Computed values

Calculations on alpha-germanium monotelluride [R3m, rhombohedral] with RPBE, Reuss's bound, as under hydrostatic pressure yield a bulk modulus of 19 GPa. When it is measured, the bulk modulus is 36.7 GPa (resonant ultrasound spectroscopy at room temperature).